First-principles data

Crystal  Symmetry  Case  Theory  Remark  Result  observed
BeHgTe2  I-42d, #122  -  HSE06  -  lattice thermal conductivity in its best direction at 300 K by the Boltzmann equation in HSE06 2.38 W/(m K); rise in the lattice thermal conductivity in HSE06 at 300 K with one isotope of each element 0.64 %  -
CdSiAsP  I2<sub>1</sub>2<sub>1</sub>2<sub>1</sub>  -  HSE06  -  lattice thermal conductivity in its best direction at 300 K by the Boltzmann equation in HSE06 9.84 W/(m K)  -
ScAsO<sub>3</sub>  R3m  -  HSE06  -  lattice thermal conductivity in its best direction at 300 K by the Boltzmann equation in HSE06 13.92 W/(m K)  -
B20 RuGe  -  -  HSE06  -  lattice thermal conductivity in its best direction at 300 K by the Boltzmann equation in HSE06 11.66 W/(m K); share of the lattice thermal conductivity in HSE06 at 300 K that is left in grains of 50 nm 52.9 %  -
SnPN3  P21  -  HSE06  -  lattice thermal conductivity in its best direction at 300 K by the Boltzmann equation in HSE06 16.00 W/(m K)  -
Cd<sub>2</sub>ZnTe<sub>2</sub>Se  Cm  temperature: 300  HSE06  -  lattice thermal conductivity in its best direction at 300 K by the Boltzmann equation in HSE06 5.82 W/(m K); mean lattice thermal conductivity with one isotope of each element at 300 K by the Boltzmann equation in HSE06 5.61 W/(m K); share of the heat-carrying phonons' scattering that is by four-phonon collisions at 300 K by the Boltzmann equation in HSE06 16.3 %; free path beyond which half of the heat is carried at 300 K by the Boltzmann equation in HSE06 146.2 nm; lattice thermal conductivity along a at 300 K by the Boltzmann equation in HSE06 5.81 W/(m K); lattice thermal conductivity along b at 300 K by the Boltzmann equation in HSE06 5.66 W/(m K)  -
YBiTe<sub>3</sub>  R3m  temperature: 300  HSE06+D3  -  lattice thermal conductivity in its best direction at 300 K by the Boltzmann equation in HSE06 3.37 W/(m K); mean lattice thermal conductivity with one isotope of each element at 300 K by the Boltzmann equation in HSE06 2.87 W/(m K); share of the heat-carrying phonons' scattering that is by four-phonon collisions at 300 K by the Boltzmann equation in HSE06 6.9 %; free path beyond which half of the heat is carried at 300 K by the Boltzmann equation in HSE06 33.9 nm; lattice thermal conductivity along a at 300 K by the Boltzmann equation in HSE06 3.37 W/(m K); lattice thermal conductivity along b at 300 K by the Boltzmann equation in HSE06 3.37 W/(m K)  -
Ca<sub>4</sub>MnO<sub>5</sub>  C2/m  temperature: 300  HSE06  without scattering by spins  lattice thermal conductivity in its best direction at 300 K by the Boltzmann equation in HSE06 5.62 W/(m K); mean lattice thermal conductivity with one isotope of each element at 300 K by the Boltzmann equation in HSE06 4.59 W/(m K); lattice thermal conductivity along a at 300 K by the Boltzmann equation in HSE06 4.30 W/(m K); lattice thermal conductivity along b at 300 K by the Boltzmann equation in HSE06 5.62 W/(m K); lattice thermal conductivity along c at 300 K by the Boltzmann equation in HSE06 4.03 W/(m K)  -
BaMg<sub>3</sub>GeN<sub>4</sub>  P-1  temperature: 300  HSE06  -  lattice thermal conductivity in its best direction at 300 K by the Boltzmann equation in HSE06 5.06 W/(m K); mean lattice thermal conductivity with one isotope of each element at 300 K by the Boltzmann equation in HSE06 4.24 W/(m K); share of the heat-carrying phonons' scattering that is by four-phonon collisions at 300 K by the Boltzmann equation in HSE06 5.2 %; free path beyond which half of the heat is carried at 300 K by the Boltzmann equation in HSE06 76.9 nm; lattice thermal conductivity along a at 300 K by the Boltzmann equation in HSE06 3.78 W/(m K); lattice thermal conductivity along b at 300 K by the Boltzmann equation in HSE06 4.06 W/(m K)  -
GaAlAsP  R3m  temperature: 300  HSE06  -  lattice thermal conductivity in its best direction at 300 K by the Boltzmann equation in HSE06 52.16 W/(m K); mean lattice thermal conductivity with one isotope of each element at 300 K by the Boltzmann equation in HSE06 48.87 W/(m K); share of the heat-carrying phonons' scattering that is by four-phonon collisions at 300 K by the Boltzmann equation in HSE06 8.3 %; free path beyond which half of the heat is carried at 300 K by the Boltzmann equation in HSE06 195.8 nm; lattice thermal conductivity along a at 300 K by the Boltzmann equation in HSE06 52.16 W/(m K); lattice thermal conductivity along b at 300 K by the Boltzmann equation in HSE06 52.16 W/(m K)  -
KSc(CO3)2  R-3  temperature: 300  HSE06  -  lattice thermal conductivity in its best direction at 300 K by the Boltzmann equation in HSE06 2.47 W/(m K); mean lattice thermal conductivity with one isotope of each element at 300 K by the Boltzmann equation in HSE06 1.91 W/(m K); share of the heat-carrying phonons' scattering that is by four-phonon collisions at 300 K by the Boltzmann equation in HSE06 33.5 %; free path beyond which half of the heat is carried at 300 K by the Boltzmann equation in HSE06 7.2 nm; lattice thermal conductivity along a at 300 K by the Boltzmann equation in HSE06 2.47 W/(m K); lattice thermal conductivity along b at 300 K by the Boltzmann equation in HSE06 2.47 W/(m K)  -
Ag2HgGeS4  Pc  temperature: 300  HSE06  -  lattice thermal conductivity in its best direction at 300 K by the Boltzmann equation in HSE06 0.55 W/(m K); mean lattice thermal conductivity with one isotope of each element at 300 K by the Boltzmann equation in HSE06 0.53 W/(m K); share of the heat-carrying phonons' scattering that is by four-phonon collisions at 300 K by the Boltzmann equation in HSE06 25.6 %; free path beyond which half of the heat is carried at 300 K by the Boltzmann equation in HSE06 45.5 nm; lattice thermal conductivity along a at 300 K by the Boltzmann equation in HSE06 0.55 W/(m K); lattice thermal conductivity along b at 300 K by the Boltzmann equation in HSE06 0.51 W/(m K)  -
Cd<sub>2</sub>Si<sub>2</sub>As<sub>3</sub>P  C2  -  HSE06  -  lattice thermal conductivity in its best direction at 300 K by the Boltzmann equation in HSE06 10.04 W/(m K)  -
orthorhombic SiSe<sub>2</sub>  Ibam  temperature: 300  HSE06+D3  -  lattice thermal conductivity in its best direction at 300 K by the Boltzmann equation in HSE06 16.54 W/(m K); mean lattice thermal conductivity with one isotope of each element at 300 K by the Boltzmann equation in HSE06 6.63 W/(m K); share of the heat-carrying phonons' scattering that is by four-phonon collisions at 300 K by the Boltzmann equation in HSE06 17.5 %; free path beyond which half of the heat is carried at 300 K by the Boltzmann equation in HSE06 21.3 nm; lattice thermal conductivity along a at 300 K by the Boltzmann equation in HSE06 1.23 W/(m K); lattice thermal conductivity along b at 300 K by the Boltzmann equation in HSE06 1.16 W/(m K)  -
Cu<sub>2</sub>CdSnSeS<sub>3</sub>  Cm  -  HSE06  -  lattice thermal conductivity in its best direction at 300 K by the Boltzmann equation in HSE06 5.87 W/(m K)  -
MgHgZn<sub>2</sub>S<sub>4</sub>  I-42m  -  HSE06  -  lattice thermal conductivity in its best direction at 300 K by the Boltzmann equation in HSE06 5.13 W/(m K)  -
FeB2  Pnma  -  HSE06  -  lattice thermal conductivity in its best direction at 300 K by the Boltzmann equation in HSE06 57.29 W/(m K)  -
β-GaS  P6<sub>3</sub>/mmc  temperature: 300  HSE06+D3  -  lattice thermal conductivity in its best direction at 300 K by the Boltzmann equation in HSE06 41.59 W/(m K); mean lattice thermal conductivity with one isotope of each element at 300 K by the Boltzmann equation in HSE06 31.19 W/(m K); share of the heat-carrying phonons' scattering that is by four-phonon collisions at 300 K by the Boltzmann equation in HSE06 11.0 %; free path beyond which half of the heat is carried at 300 K by the Boltzmann equation in HSE06 161.9 nm; lattice thermal conductivity along a at 300 K by the Boltzmann equation in HSE06 41.59 W/(m K); lattice thermal conductivity along b at 300 K by the Boltzmann equation in HSE06 41.59 W/(m K)  thermal conductivity = 10 W/(m K) (single crystal, in the basal plane, 295 K, steady-state heat flow)
spinel ZnIn<sub>2</sub>O<sub>4</sub>  -  -  HSE06  -  lattice thermal conductivity in its best direction at 300 K by the Boltzmann equation in HSE06 17.13 W/(m K)  -
CuCr2O4  I41/amd  temperature: 300  HSE06  without scattering by spins  lattice thermal conductivity in its best direction at 300 K by the Boltzmann equation in HSE06 7.66 W/(m K); mean lattice thermal conductivity with one isotope of each element at 300 K by the Boltzmann equation in HSE06 7.16 W/(m K); lattice thermal conductivity along a at 300 K by the Boltzmann equation in HSE06 7.66 W/(m K); lattice thermal conductivity along b at 300 K by the Boltzmann equation in HSE06 7.66 W/(m K); lattice thermal conductivity along c at 300 K by the Boltzmann equation in HSE06 6.05 W/(m K)  -
LiBaSb  P63/mmc  temperature: 300  HSE06  -  lattice thermal conductivity in its best direction at 300 K by the Boltzmann equation in HSE06 3.53 W/(m K); mean lattice thermal conductivity with one isotope of each element at 300 K by the Boltzmann equation in HSE06 3.46 W/(m K); share of the heat-carrying phonons' scattering that is by four-phonon collisions at 300 K by the Boltzmann equation in HSE06 26.1 %; free path beyond which half of the heat is carried at 300 K by the Boltzmann equation in HSE06 23.7 nm; lattice thermal conductivity along a at 300 K by the Boltzmann equation in HSE06 3.53 W/(m K); lattice thermal conductivity along b at 300 K by the Boltzmann equation in HSE06 3.53 W/(m K)  -
Y<sub>2</sub>O<sub>2</sub>(O<sub>2</sub>)  C2/m  -  HSE06  -  lattice thermal conductivity in its best direction at 300 K by the Boltzmann equation in HSE06 17.86 W/(m K)  -
BaYCuTe<sub>3</sub>  Cmcm  -  HSE06  -  lattice thermal conductivity in its best direction at 300 K by the Boltzmann equation in HSE06 2.09 W/(m K)  -
ScGaO3  C2/m  temperature: 300  HSE06  -  lattice thermal conductivity in its best direction at 300 K by the Boltzmann equation in HSE06 32.71 W/(m K); mean lattice thermal conductivity with one isotope of each element at 300 K by the Boltzmann equation in HSE06 22.60 W/(m K); share of the heat-carrying phonons' scattering that is by four-phonon collisions at 300 K by the Boltzmann equation in HSE06 3.5 %; free path beyond which half of the heat is carried at 300 K by the Boltzmann equation in HSE06 66.7 nm; lattice thermal conductivity along a at 300 K by the Boltzmann equation in HSE06 15.21 W/(m K); lattice thermal conductivity along b at 300 K by the Boltzmann equation in HSE06 32.71 W/(m K)  -
BeGeAsP  Cc  -  HSE06  -  lattice thermal conductivity in its best direction at 300 K by the Boltzmann equation in HSE06 55.50 W/(m K)  -
LaYV<sub>2</sub>O<sub>8</sub>  I-4m2  -  HSE06  -  lattice thermal conductivity in its best direction at 300 K by the Boltzmann equation in HSE06 6.78 W/(m K); rise in the lattice thermal conductivity in HSE06 at 300 K with one isotope of each element 0.1 %  -
AgMg<sub>2</sub>InSe<sub>4</sub>  Pmn2<sub>1</sub>  temperature: 300  HSE06  -  lattice thermal conductivity in its best direction at 300 K by the Boltzmann equation in HSE06 2.68 W/(m K); mean lattice thermal conductivity with one isotope of each element at 300 K by the Boltzmann equation in HSE06 2.42 W/(m K); share of the heat-carrying phonons' scattering that is by four-phonon collisions at 300 K by the Boltzmann equation in HSE06 22.0 %; free path beyond which half of the heat is carried at 300 K by the Boltzmann equation in HSE06 110.6 nm; lattice thermal conductivity along a at 300 K by the Boltzmann equation in HSE06 2.42 W/(m K); lattice thermal conductivity along b at 300 K by the Boltzmann equation in HSE06 2.09 W/(m K)  -
cubic BaSnO<sub>3</sub>  Pm-3m  temperature: 300  HSE06  -  lattice thermal conductivity in its best direction at 300 K by the Boltzmann equation in HSE06 7.95 W/(m K); mean lattice thermal conductivity with one isotope of each element at 300 K by the Boltzmann equation in HSE06 8.03 W/(m K); share of the heat-carrying phonons' scattering that is by four-phonon collisions at 300 K by the Boltzmann equation in HSE06 13.9 %; free path beyond which half of the heat is carried at 300 K by the Boltzmann equation in HSE06 12.6 nm; lattice thermal conductivity along a at 300 K by the Boltzmann equation in HSE06 7.95 W/(m K); lattice thermal conductivity along b at 300 K by the Boltzmann equation in HSE06 7.95 W/(m K)  thermal conductivity = 13.2 W/(m K) (single crystal, 300 K, 3-omega)
LiSi<sub>2</sub>N<sub>3</sub>  Cmc2<sub>1</sub>  temperature: 300  HSE06  -  lattice thermal conductivity in its best direction at 300 K by the Boltzmann equation in HSE06 68.90 W/(m K); mean lattice thermal conductivity with one isotope of each element at 300 K by the Boltzmann equation in HSE06 64.71 W/(m K); share of the heat-carrying phonons' scattering that is by four-phonon collisions at 300 K by the Boltzmann equation in HSE06 6.7 %; free path beyond which half of the heat is carried at 300 K by the Boltzmann equation in HSE06 134.5 nm; lattice thermal conductivity along a at 300 K by the Boltzmann equation in HSE06 50.15 W/(m K); lattice thermal conductivity along b at 300 K by the Boltzmann equation in HSE06 68.90 W/(m K)  -
MgZn3Se4  I-42m  -  HSE06  -  lattice thermal conductivity in its best direction at 300 K by the Boltzmann equation in HSE06 12.95 W/(m K)  -
Ca2VN3  C2/c  -  HSE06  -  lattice thermal conductivity in its best direction at 300 K by the Boltzmann equation in HSE06 3.33 W/(m K)  -
TiS3  P21/m  temperature: 300  HSE06+D3  -  lattice thermal conductivity in its best direction at 300 K by the Boltzmann equation in HSE06 19.33 W/(m K); mean lattice thermal conductivity with one isotope of each element at 300 K by the Boltzmann equation in HSE06 11.08 W/(m K); share of the heat-carrying phonons' scattering that is by four-phonon collisions at 300 K by the Boltzmann equation in HSE06 11.0 %; free path beyond which half of the heat is carried at 300 K by the Boltzmann equation in HSE06 32.4 nm; lattice thermal conductivity along a at 300 K by the Boltzmann equation in HSE06 11.30 W/(m K); lattice thermal conductivity along b at 300 K by the Boltzmann equation in HSE06 19.33 W/(m K)  thermal conductivity = 3.5 W/(m K) (polycrystal, 95% dense, laser flash diffusivity from 323 K)